Computed values

At the HSE06 level, marcasite-type osmium diphosphide shows a calculated least direct gap of 1.81 eV.

At the HSE06 level, PdRhSe2Br2 [C2/m] shows a calculated least direct gap of 1.11 eV.

According to PBE, Ce2OsIr3Si4 [P-4m2] has a formation energy of -0.96 eV per atom.

At the r²SCAN level, Sc2FeH2 [I4/mmm] shows a volume of 12.5 Å³ per atom.

According to r2SCAN+rVV10, RbTl3PbTe3 [C2/m] has a shear modulus of 16 GPa and a Young's modulus of 41 GPa.

According to r2SCAN+rVV10, GdGaCl [P-3m1] has a calculated band gap of 0.00 eV.

According to r²SCAN, CaB2S4 [I-4] has an electronic permittivity by r2SCAN of 5.30.

In the lab, CsNiCl3 (P63/mmc) shows a volume of 25.93 Å³/atom (100 K, diffraction). At the r²SCAN level, cesium nickel chloride [P6_3/mmc] shows a volume of 26.9 Å³ per atom.

At the HSE06 level, C4OS5 [P2_1] shows a calculated band gap of 2.48 eV.

According to r²SCAN, LiCuHgBr4 [I-4] has a volume of 28.3 Å³ per atom.

In experiments on RbSr(CO3)F (P-6m2), the volume is 16.65 Å³/atom (293 K, diffraction). According to HSE06, RbSr(CO3)F [P-6m2] has a volume of 16.8 Å³ per atom.

According to PBE, BaCl3 [R-3m] has a magnetic moment of 0.25 μB per atom.

According to G0W0@r2SCAN, before the exciton, lithium thiogallate [Pna2_1] has a calculated band gap by G0W0, before the exciton of 4.95 eV.

Experimentally, CrO2 (tetragonal, P42/mnm) has a density of 4.89 g/cm³ (298 K). According to r2SCAN+U, CrO2 [P41212] has a density of 3.05 g/cm³, an energy above competing phases of 281 meV/atom and a states at Fermi level of 0.09 per eV per atom.

According to HSE06, Cs2HgO2 [I4/mmm] has a calculated band gap of 3.44 eV.

At the HSE06 level, Ag2AuI3 [Cmc2_1] shows a calculated band gap of 2.51 eV.

According to r2SCAN+rVV10, RbRhHg3 [P6_3/mmc] has a volume of 25.5 Å³ per atom.

According to PBE, Mn2TeO6 [P-31c] has a magnetic moment of 0.00 μB per atom.

At the r²SCAN level, RbLi6OsO6 [R-3m] shows a density of 4.92 g/cm³, an energy above competing phases of -32 meV/atom and a cohesive energy of 4.38 eV/atom.

According to r²SCAN, LiGaSnF6 [R3] has a volume of 13.5 Å³ per atom.

According to HSE06, zinc-blende CoO [F-43m] has a calculated least direct gap of 2.52 eV.

At the r²SCAN level, BaPa2O6 [P-3m1] shows a volume of 14.8 Å³ per atom.

At the r2SCAN linear response level, La3PrFe4O12 [Pm] shows a magnon bandwidth by linear response of 103 meV, a Curie-Weiss temperature by linear response of -826 K and a magnon speed by linear response of 36.1 km/s.

At the r2SCAN+U level, Ba2FeUO6 [I4/mmm] shows a density of 7.35 g/cm³ and an energy above competing phases of 22 meV/atom.